DFT results

According to revPBE0, CaMg2Sb2 in P-3m1 has a calculated bandgap of 2.0 eV.
At the WC level, CuIn2PSe2 in I-4m2 (at 4 GPa) shows a lowest zone-centre optic mode frequency (negative when imaginary) of 33.20 1/cm.
In the lab, unstrained GaSe (P-6m2) shows a highest zone-centre phonon of 306 cm⁻¹ (Raman). At the r2SCAN+D3(BJ) level, δ-gallium selenide (under uniaxial strain of -2% in the [11-20] direction) (remark: without LO-TO splitting) shows a top zone-centre optical mode of 314 1/cm.
According to DFT (LDA), Ag2CdO4Pb in I-42m has an enthalpy of formation of -0.7 eV/atom.
At the PBEsol+SOC level, BaCaCu in I4mm (remark: doubtful: it includes the strain energy of another functional's geometry) shows an enthalpy of formation of 0.0 eV/atom.
According to DFT-PBEsol, AlHSnSr in P3m1 (remark: doubtful) has an ε(0) of 21.
At the DFT-r2SCAN level, MoPt in P4/mmm shows a lowest zone-centre optic mode frequency (negative when imaginary) of 129.4 1/cm.
According to DFT-r2SCAN, MgRbSb in P4/nmm has an average electron effective mass of 0.29 m_0.
Measurements on unstrained Bi4Se3 (R-3m) find a volume of 30.08 Å³/atom (diffraction). At the SevenNet-0+D3(BJ) (machine-learned potential) level, laitakarite (Bi4Se3) (+2% equibiaxial strain in (0001)) shows a volume of 30 Å3/atom.
At the DFT-PBEsol level, NaNiCl3 in R-3 shows a G_Hill of 16.73 GPa, a modulus of elasticity (Hill average) of 43.49 GPa, a C11 of 65.11 GPa, a C12 of 27.49 GPa, a C13 of 23.48 GPa and a C33 of 50.11 GPa.
According to SevenNet-l3i5 (machine-learned potential), ZnPb2Se3 in P-3m1 has an enthalpy of formation of -0.5 eV/atom.
At the DFT-PBEsol level, CaLa2Ir in R-3m shows a K0 of 23 GPa.
At the vdW-DF3-opt1 level, GaInSeTe in P3m1 (-1.5% equibiaxial strain in (0001)) (remark: doubtful: the gap is so narrow that the bands may be crossed or inverted) shows a calculated minimum direct energy gap of 0.131 eV.
At the DFT-HSE06 level, Al7As2InN5P in Pm shows a volume of 15 Å3/atom.
At the rVV10 level, RhRu in Pm-3m (at the lattice parameters of RhAl) shows a DOS near EF (about ±0.2 eV) of 2.192 states/eV per atom and a mean magnitude of the group velocity on the Fermi surface of 2.964 10⁵ m/s.
According to PBEsol+DMFT, B2FeNi3 in Fmm2 (remark: not the ground state) has a calculated bandgap of 0.0 eV.